Calculations on a free-standing 2D crystal of ordered In$_{0.5}$Ga$_{0.5}$Se$_{0.5}$Te$_{0.5}$ (Cm, #8) (1-layer slab) with LDA yield a formation energy from the elements of -0.24 eV/atom.
Calculations on Na2TiWO6 (R3) with PBE yield a formation energy from the elements of -2.40 eV/atom.
In experiments on AlAs (F-43m), the longitudinal speed of sound is 5.7 km/s (approximate, derived from GaAs/AlAs superlattice line frequencies with elastic model, along growth axis, Raman folded acoustic phonons) and the Debye temperature is 417 K (sphalerite). Calculations on aluminum arsenide (AlAs) with PBE yield a polycrystalline P-wave velocity of 5.812 km/s, a polycrystalline shear wave velocity of 3.370 km/s and a θ$_{D}$ from elastic constants of 388.1 K.
Calculations on CsRbSnBr4Cl2 (I-4m2) with LDA yield an electron effective mass of 0.30 mₑ.
Experiment gives Sc (P63/mmc) a = 3.309, c = 5.255 Å (hcp) and a density of 2.989 g/cm³ (hexagonal close packed, 298 K). Calculations on hcp scandium (P6$_{3}$/mmc, #194) with LDA yield a unit-cell edge length a of 3.231 Å, a c-axis lattice parameter of 4.987 Å, a calculated density of 3.311 g/cm3, an avg. NN distance r$_{NN}$ of 3.114 Å and a mean interatomic distance between scandium and its 12 nearest neighbouring atoms of 3.173 Å.
Calculations on Hf4NbC3N2 (Imm2) with PET-MAD-S 1.6 (machine-learned potential) yield a volume of 11.9 Å3/atom.
Calculations on ordered Ga$_{0.5}$Al$_{0.5}$B$_{2}$N$_{3}$ (P3m1, #156) with HSE06 yield a calculated max. energy gap near E$_{F}$ of 4.423 eV and a calculated highest occupied to lowest unoccupied eigenvalue gap of 4.423 eV.
Calculations on an In$_{4}$CuAg(110) slab (Cmme, #67) (9.4-Å-thick slab) with optB88-vdW (remark: doubtful: it includes the strain energy of another functional's geometry) yield a surface energy per unit area of 0.57 J/m2.
With PET-OMat-S+D3(BJ) (machine-learned potential), we obtain for ordered GaSe$_{0.875}$S$_{0.125}$ (P3m1, #156) a formation energy from the elements of -0.57 eV/atom.
Calculations on the V$_\text{Ge}^{0}$ defect (next to 4 Si) in Ge$_{3}$Si$_{2}$C (Imm2, #44) (30-atom supercell) with PBE yield a DOS within ~0.4 eV of E$_{F}$ of 0.093 states/eV per atom.
With r2SCAN, we obtain for a GaIn$_{2}$Sc$_{3}$N$_{6}$(100) slab (C2/m, #12) (9.7-Å-thick slab) a calculated direct gap E$_{g}$,dir of 0.191 eV.
Calculations on a (110)-oriented film of nickel monoaluminide (NiAl) (thickness: approx. 8 Å) with PBE yield a DOS within ~0.2 eV of E$_{F}$ of 0.532 states/eV per atom.
With SCAN, we obtain for GaLi$_{2}$ (Cmcm, #63) a DOS within ~0.2 eV of E$_{F}$ of 0.228 states/eV per atom.
Calculations on the P$_\text{O}$ defect (site 2 of 4) in ordered Mg$_{0.25}$Zn$_{0.75}$O (P3m1, #156) (1 of 16 replaced) with PBEsol yield a ΔE$_{sub}$ of 4.72 eV.
With HSE03, we obtain for a free-standing 2D crystal of arsenic triselenide (As$_{2}$Se$_{3}$) (C2/m, #12) (1-layer slab) an ionisation energy of 5.48 eV.
Calculations on TaHf$_{2}$C$_{3}$ (C2/m, #12) with PBE yield a DOS within ~0.4 eV of E$_{F}$ of 0.221 states/eV per atom.
Calculations on PdPtTe2 (P-3m1) with PBE yield a DOS within ~0.4 eV of E$_{F}$ of 0.494 states/eV per atom.
Calculations on the V$_\text{Li}^{0}$ defect in B1 lithium hydride (54-atom supercell) with PBEsol yield an average nearest-neighbor outward relaxation at the defect site of 0.124 Å and a largest host-atom relaxation distance of 0.124 Å.
Calculations on a tetragonal rutile tin dioxide(001) slab (9.6-Å-thick slab) with vdW-DF-cx (remark: doubtful: it includes the strain energy of another functional's geometry) yield a surface energy per unit area of 2.08 J/m2.
Calculations on CaSbAsO6 (P312) with PBE+D3 yield a volume of 13.1 Å3/atom.
With PBEsol, we obtain for a neutral N vacancy (next to 3 Mo and 1 W) in WMoN2 (P3m1) (36-atom cell, from the pure elements) an E$_{f}$ of 1.53 eV.
With PBEsol, we obtain for a neutral Cd vacancy (next to 1 Se and 3 Te) in Cd2SeTe (R3m) (28-atom cell) an average nearest-neighbor outward relaxation at the defect site of -0.364 Å and a largest host-atom relaxation distance of 0.412 Å.
Calculations on the Sb$_\text{Cd}^{0}$ defect in a sheet of Cd$_{2}$SbPS$_{6}$ (30-atom supercell) with PBEsol yield a calculated max. energy gap near E$_{F}$ of 0.910 eV and a calculated highest occupied to lowest unoccupied eigenvalue gap of 0.000 eV.
In experiments on bulk Rh (Fm-3m), the band gap is 0 eV (a metal, no gap). With PW91, we obtain for the (001) surface plane of rhodium (Rh) (5.7-Å-thick slab) a calculated band gap E$_{g}$ of 0.00 eV.